Crystal & Symmetry & Case & lab value & Method & Remark & Result \\
\hline
Pd4GeSi & P-6m2, hexagonal & - & - & DFT (PBE) & - & crystallographic density Dx 9.790 g/cc; ⟨dNN⟩ 2.572 Å; a-axis length 4.252 Å; lattice parameter c 5.703 Å; average distance from the Pd site to its first coordination shell 2.795 Å \\
Mo4SSe7 & Pm, monoclinic & -1.2% uniaxial strain along [100] & - & rVV10 & doubtful & average electron effective mass 0.50 mₑ \\
Zn4Ta2O9 & P-3c1 & +3% biaxial strain in the (10-10) plane & - & DFT (LDA) & doubtful & hole eff. mass (directional harmonic avg.) 1.494 mₑ; ΔE vs. the undeformed cell 14.79 meV/atom \\
Mn-Co-Ni compound Mn2CoNi & Pmmm, orthorhombic & +2.25% biaxial strain in the (100) plane, other dimensions held & - & DFT (PBEsol) & - & net spin moment 0.28 Bohr magnetons per atom \\
Hf2Nb3C5 & R-3m & - & - & DFT (r2SCAN) & - & crystallographic density Dx 9.891 g/cc; ⟨dNN⟩ 2.260 Å; a-axis length 3.206 Å; lattice parameter c 39.37 Å; Nb-site bond length averaged over the 6 nearest neighbours 2.255 Å \\
Pb2HfZrS6 & Pmm2 & on the lattice of Pb2HfTiS6 & - & DFT (PBE) & - & calculated band-gap energy 1.09 eV \\
Au-Cd compound Au3Cd & Pm-3m, cubic & - & Au3Cd (P4/mmm): volume = 17.46 Å³/atom (diffraction) & DFT (PBEsol) & - & V/N 17.5 Å3/atom \\
MnBiSbTe4 & - & isolated sheet, +2.4% biaxial strain in its plane & - & r2SCAN+rVV10 & - & net spin moment 0.71 Bohr magnetons per atom \\
zirconium oxide ZrO2 & P4_2/nmc, tetragonal & -1.5% uniaxial strain along [110] & - & PET-MAD-S 1.6 (machine-learned potential) & - & ΔE vs. the undeformed cell 3.258 meV/atom; axial stress under uniaxial loading (tensile positive) -6.197 GPa \\
RbH8AlN4 & P4/n, tetragonal & - & - & DFT (PBE) & doubtful & hole eff. mass (directional harmonic avg.) 5.715 mₑ \\
lead zirconium tin oxide Pb2ZrSnO6 & Fm-3m, cubic & - & - & vdW-DF-C09 & - & average electron effective mass 0.27 mₑ \\
Ti-Ru-Al compound Ti2RuAl & P4/mmm, tetragonal & - & - & DFT (PBEsol) & - & DOS near EF (about ±0.2 eV) 1.028 states/eV per atom; average electron speed at the Fermi level 2.152 10⁵ m/s \\
TaVCN & R3m, rhombohedral & on the lattice of TaNbCN & - & DFT (PBE) & - & DOS near EF (about ±0.2 eV) 0.506 states/eV per atom; average electron speed at the Fermi level 4.064 10⁵ m/s \\
spinel CdIn2O4 & - & - & a = 9.167 Å (spinel), density = 6.92 g/cm³ (spinel, powder) & DFT (PBE) & - & a-axis length 9.318 Å; crystallographic density Dx 6.667 g/cc; ⟨dNN⟩ 2.217 Å; smallest first-neighbour distance of indium 2.215 Å; distance from indium to the furthest atom in its first coordination sphere 2.215 Å \\
rock-salt GdN & - & - & GdN (Fm-3m): ordered moment = 7 μB (film, 79.4 nm, for Gd, SQUID saturation magnetisation) & LAK & - & DOS near EF (about ±0.2 eV) 0.026 states/eV per atom; degree of spin polarisation around EF 100 %; maximum spin magnetic moment on a single atom 6.747 μB \\
Se3Cl2 & P2_1/c, monoclinic & - & - & PBE+D3(BJ) & - & E_form -0.23 eV/atom \\
W-Mo compound W3Mo & P-1, triclinic & - & - & PET-OMAD-S (machine-learned potential) & - & ΔE vs. P2/m order -0.475 meV/atom \\
strontium titanium oxide SrTiO3 & P4mm, tetragonal & +1.6% biaxial strain in the (001) plane, other dimensions held & SrTiO3 (Pm-3m): electron mass = 1.8 mₑ (roughly, a density-of-states mass, at light doping, below 9 K, from the electronic specific heat, on Nb-doped single crystals) & DFT (PBE) & - & average electron effective mass 0.59 mₑ \\
WReSSe3 & P3m1, trigonal & - & - & PBE+D3(BJ) & - & V/N 19.1 Å3/atom \\
tantalum tungsten silicide TaW3Si8 & I4/mmm, tetragonal & - & - & DFT (PBE) & - & lowest ω_opt(Γ) (< 0 if imaginary) 138.1 1/cm \\
MgLa6Si & P4/mmm & - & - & PET-OMAD-S (machine-learned potential) & - & E_form -0.28 eV/atom \\
AlB3N4 & P3m1, trigonal & -2% biaxial strain in the (11-20) plane & - & DFT (PBE) & doubtful & hole eff. mass (directional harmonic avg.) 1.014 mₑ \\
AgBiSeTe & R3m, rhombohedral & +2.4% biaxial strain in the (11-20) plane, other dimensions held & - & CHGNet 0.3.0 (machine-learned potential) & - & ΔE vs. the undeformed cell 4.092 meV/atom; average in-plane stress (tensile positive) 0.794 GPa \\
Pb5Cl2Br8 & P4/n & - & - & PET-MAD-S 1.6 (machine-learned potential) & - & E_form -1.24 eV/atom \\
Hg2SSe & R-3m, rhombohedral & - & - & DFT (PBEsol) & - & average electron speed at the Fermi level 6.096 10⁵ m/s \\
hafnium tin oxide HfSn3O8 & P2, monoclinic & - & - & SCAN & - & hole eff. mass (directional harmonic avg.) 2.422 mₑ \\
V2NbMoO8 & Cmmm & +1.6% uniaxial strain along [001] & - & DFT (PBEsol) & - & DOS near EF (about ±0.4 eV) 0.527 states/eV per atom; degree of spin polarisation around EF 47.22 %; maximum spin magnetic moment on a single atom 1.340 μB; ΔE vs. the undeformed cell 2.034 meV/atom; axial stress under uniaxial loading (tensile positive) 3.913 GPa \\
CuS & P42/mmc & - & CuS (hexagonal covellite, P63/mmc): highest zone-centre phonon = 471 cm⁻¹ (film, Raman spectroscopy) & PET-MAD-S 1.6 (machine-learned potential) & without LO-TO splitting & maximum zone-center phonon frequency (no LO-TO splitting) 371 1/cm \\
Pb3GaPO7 & P6_3mc, hexagonal & - & - & DFT (r2SCAN) & - & average electron effective mass 0.62 mₑ \\
hafnium titanium sulfide Hf2TiS6 & - & isolated sheet & - & vdW-DF & - & CBM depth below vacuum 5.67 eV \\
barium lead hafnium oxide Ba2PbHf3O9 & P4/mmm, tetragonal & -0.75% biaxial strain in the (110) plane & - & PET-OMat-S (machine-learned potential) & - & ΔE vs. the undeformed cell 1.623 meV/atom; average in-plane stress (tensile positive) -2.419 GPa \\
CsKNO8Cl & I-4m2, tetragonal & - & - & DFT (PBE) & - & crystallographic density Dx 2.754 g/cc; ⟨dNN⟩ 1.704 Å; a-axis length 5.420 Å; lattice parameter c 14.35 Å; Cl-site bond length averaged over the 4 nearest neighbours 1.462 Å \\